We ran BEEF-vdW on Ti8CuNi2Pt (space group #139) and found that its average volume per atom is 15.3 Å³ per atom.
When AlVO4 (space group #63) is calculated with DFT-PBEsol (remark: doubtful), the electron effective mass m* is 2.27 mₑ.
When Ta2NbW2Mo (space group I4mm) is calculated with MACE-MPA-0 (machine-learned potential), the formation energy per atom is -0.11 eV per atom.
We ran DFT (r2SCAN) on a substitutional Si impurity at the P site in ZnSnPSb (space group #9) (dopant: Si, 25%) and found that its a-axis lattice constant is 8.417 Å, its b lattice parameter is 8.467 Å, its lattice constant c is 7.336 Å, its ⟨d⟩ from the doped site to its 4 NNs is 2.492 Å and its lattice volume change on a per-atom basis is 0.588 %.
When Ti3Ir2NiGaSi2 (space group #38) is calculated with DFT (LDA), the electronic DOS in a window of about ±0.4 eV centered on the Fermi energy is 0.605 states/eV per atom and the mixing enthalpy with respect to P-62m Ti3Ir2NiGa3 and P-62m Ti3Ir2NiSi3 is -15.98 meV per atom.
We ran r2SCAN+D3(BJ)-ATM on the (001) facet of Pd8InSn2 (space group #71) (18.2 Å thin film) and found that its surface energy σ is 1.63 J/m².
We ran HSEsol on the (100) surface of AuCu2Zn (space group I-4m2) (9.4 Å film) and found that its calculated VBM–CBM gap is 0.00 eV.
Experiment gives undoped AgGaS2 (I-42d) a band gap of 2.64 eV (optical absorption edge). We ran hybrid DFT (HSE06) on a substitutional Pt impurity at the Ag site in chalcopyrite AgGaS2 (dopant: Pt, 25%) and found that its calculated largest gap near EF is 1.137 eV, its calculated energy gap between occupied and unoccupied states is 1.137 eV, its total spin moment ms of the cell is 1 μ_B and its maximum spin magnetic moment on a single atom is 0.588 μ_B.
We ran MS0 on the (100) surface of LaPd4Sn2 (space group P42/mnm) (12.0 Å film) and found that its work function φ is 3.23 eV.
When the (11-20) facet of Ti2Ni3Cu (space group #164) (8.3 Å thin film) is calculated with DFT-PBEsol, the work function φ is 4.30 eV.
We ran DFT (r2SCAN) on BaPdGe2 (space group #166) and found that its a-axis lattice constant is 4.312 Å, its lattice constant c is 17.82 Å, its density is 6.753 g cm⁻³, its avg. NN distance rNN is 2.783 Å and its minimum interatomic distance is 2.596 Å.
When MgLa2Al (space group P4/mmm) is calculated with hybrid DFT (HSE06), the electronic DOS in a window of about ±0.4 eV centered on the Fermi energy is 0.627 states/eV per atom.
We ran MS1 on a neutral Cr-on-B antisite (site 2 of 3) in CrB2 (space group #194) (chromium-rich, 48 atoms/cell) (remark: doubtful: it includes the strain energy of another functional's geometry) and found that its ΔEf is 5.35 eV.
When a substitutional Bi impurity at the Ge site in Mg2GeO4 (space group #74) (dopant: Bi, 12.5%) is calculated with AK13, the total spin moment ms of the cell is 1 μ_B and the maximum spin magnetic moment on a single atom is 0.205 μ_B.
When the (110) surface of Ga2GeTe (space group I-42d) (8.4 Å film) is calculated with hybrid DFT (HSE06), the calculated lowest direct bandgap is 1.546 eV.
We ran PBEsol+DMFT on a substitutional Cr impurity at the Si site in β-Y2Si2O7 (space group #12) (dopant: Cr, 10%) and found that its maximum dynamically screened moment of a d shell in the paramagnetic state is 1.983 μ_B and its maximum short-time (τ = 0) d-shell moment is 2.317 μ_B.
We ran DFT-PBEsol on a substitutional Sr impurity at the Rb site in ordered Cs1.5Rb0.5HgSn (space group #6) (sublattice concentration 1/4) and found that its substitutional energy is -0.06 eV.
When a substitutional Pb impurity at the Al site in Zr5AlSn3 (space group #193) (sublattice concentration 1/4) is calculated with AM05 (remark: doubtful: it includes the strain energy of another functional's geometry), the substitutional energy is 0.82 eV.
We ran r2SCAN+D4 on the (100) facet of α-ThCl4 (9.7 Å thin film) and found that its EA is 4.28 eV.
We ran hybrid DFT (HSE06) on Ba2CuZn3Sn4 (space group #21) and found that its electronic DOS in a window of about ±0.4 eV centered on the Fermi energy is 0.273 states/eV per atom.
When NaHfZr2O6 (space group #8) is calculated with DFT (r2SCAN) (remark: doubtful: the cell and its end members may not have kept one structure), the mixing enthalpy with respect to Cm NaZr3O6 and Cm NaHf3O6 is -12.24 meV per atom.
We ran DFT-PBEsol on the (100) surface of LaZnSi (space group I-4m2) (4.2 Å film) and found that its ionization potential is 2.95 eV.
When a substitutional Si impurity at the Ni site in O1-NiO2 (space group #164) (sublattice concentration 1/9) is calculated with DD-r2SCANH, the calculated largest gap near EF is 2.288 eV and the calculated energy gap between occupied and unoccupied states is 2.288 eV.
We ran HSEsol on the (11-20) surface of In5NP2Sb2 (space group R3m) (8.4 Å film) (remark: doubtful: this k-mesh is coarse for a metal) and found that its EA is 4.33 eV.